First-principles data

GaAl2BN4 (P3m1, trigonal) | PET-OMAD-S (machine-learned potential) | lowest optical phonon frequency at Γ (imaginary shown as negative): 128.1 cm-1
TiGe2O6 (C2, monoclinic), +1.5% uniaxial strain along [001] | PBEsol | cell length a: 9.494 angstrom | lattice parameter b: 4.977 angstrom | c-axis lattice parameter: 5.866 angstrom | D_calc: 3.465 g/cc | mean NN distance: 1.755 angstrom | shortest Ge–X distance (X in the first shell): 1.741 angstrom
PtNi7Si8 (Cm, monoclinic) | SCAN | density of states within about 0.4 eV of the Fermi energy: 0.278 states/eV per atom
WSe3 (P4/ncc) | PBEsol | atomic volume: 28.5 Å³ per atom
KLaSn2O6 (P4/mmm, tetragonal), +0.8% biaxial strain in the (001) plane | r2SCAN | perpendicular strain ε_⊥ along the (001) normal: -0.480 %
PtPdSi (Pm, monoclinic), +2.25% biaxial strain in the (001) plane | PBEsol | density of states within about 0.2 eV of the Fermi energy: 0.213 states/eV per atom | E_strained − E_unstrained: 8.603 meV atom⁻¹ | avg. in-plane stress (+ = tension): 3.802 GPa
Mo6Co7 mu phase, -0.8% biaxial strain in the (0001) plane | WC | net spin moment: 0.12 Bohr magnetons per atom
GeSiC (Imm2, orthorhombic), +2% biaxial strain in the (001) plane | PBEsol (remark: doubtful) | E_strained − E_unstrained: 7.126 meV atom⁻¹
Ag (Fm-3m) | PET-OMat-S (machine-learned potential) | atomic volume: 17.9 Å³ per atom; vs measured: volume = 17.06 Å³/atom (diffraction)
La6ZnPbC2 (P4/mmm, tetragonal) | SevenNet-l3i5 (machine-learned potential) | lowest optical phonon frequency at Γ (imaginary shown as negative): -112.2 cm-1
Gd2Zr3Ge3 (Amm2, orthorhombic) | PBE+U | net spin moment: 1.86 Bohr magnetons per atom
TiPdNi2Si4 (Pm, monoclinic), -1% biaxial strain in the (001) plane | LDA | density of states within about 0.2 eV of the Fermi energy: 0.564 states/eV per atom | E_strained − E_unstrained: 1.386 meV atom⁻¹ | avg. in-plane stress (+ = tension): -1.639 GPa
tiemannite (HgSe), +1.2% biaxial strain in the (111) plane | PBEsol (remark: without LO-TO splitting) | highest Γ-point phonon frequency: 123 cm-1; vs measured: unstrained HgSe (F-43m): highest zone-centre phonon = 133 cm⁻¹ (90 K, Raman scattering)
CuAu-ordered Ga2AsP (P-4m2) | HSE06 | calculated lowest direct bandgap: 1.812 eV; vs measured: GaP0.5As0.5 (alloy, F-43m): smallest direct gap = 2.04 eV (polycrystal, 1e+17 carriers per cm³, 300 K, electroreflectance)
PbSnBr6 (R3) | PET-OMat-S+D3(BJ) (machine-learned potential) | elastic stiffness c44: 5.89 GPa | VRH Poisson's ratio: 0.298
TiTaAl6 (C2/m, monoclinic), -1% biaxial strain in the (001) plane | PBEsol | cell length a: 9.273 angstrom | lattice parameter b: 3.779 angstrom | c-axis lattice parameter: 7.671 angstrom | D_calc: 5.279 g/cc | mean NN distance: 2.687 angstrom | shortest Ti–X distance (X in the first shell): 2.674 angstrom
SrGeCl4 (P4/nmm, tetragonal), on the lattice of BaGeCl4 | HSE06@PBE | calculated band gap: 4.09 eV
KLaHf2O6 (Amm2) | MACE-MPA-0+D3(BJ) (machine-learned potential) | atomic volume: 13.9 Å³ per atom
SrAl2ZrO6 (P4/mmm, tetragonal), at 3 GPa | PBEsol | atomic volume: 9.8 Å³ per atom
Fe4CoGeC2 (I4/mcm, tetragonal) | PBE | formation energy per atom: 0.21 eV/atom
Ta2Nb3VN6 (P3m1, trigonal), P3m1 order with 0% unlike pairs | PBEsol | formation energy per atom: -1.34 eV/atom
MnB2 (P6/mmm, hexagonal), -1.2% biaxial strain in the (11-20) plane | r2SCAN (remark: not the ground state; doubtful) | lowest optical phonon frequency at Γ (imaginary shown as negative): 322.7 cm-1
ordered NiGa0.5Al0.5 (P4/mmm, tetragonal), -2% biaxial strain in the (110) plane | PBE | cell length a: 4.118 angstrom | c-axis lattice parameter: 2.869 angstrom | D_calc: 7.318 g/cc | mean NN distance: 2.509 angstrom | shortest Ga–X distance (X in the first shell): 2.509 angstrom | maximum first-shell Ga–neighbour separation r_max: 2.509 angstrom
Cd3SSeTe (P3m1, trigonal) | PET-OMat-S+D3(BJ) (machine-learned potential) | G_VRH: 13.57 GPa | polycrystalline Young's modulus (Hill): 37.19 GPa | elastic stiffness c11: 65.53 GPa | elastic stiffness c12: 39.51 GPa | elastic stiffness c13: 35.72 GPa | elastic stiffness c33: 76.15 GPa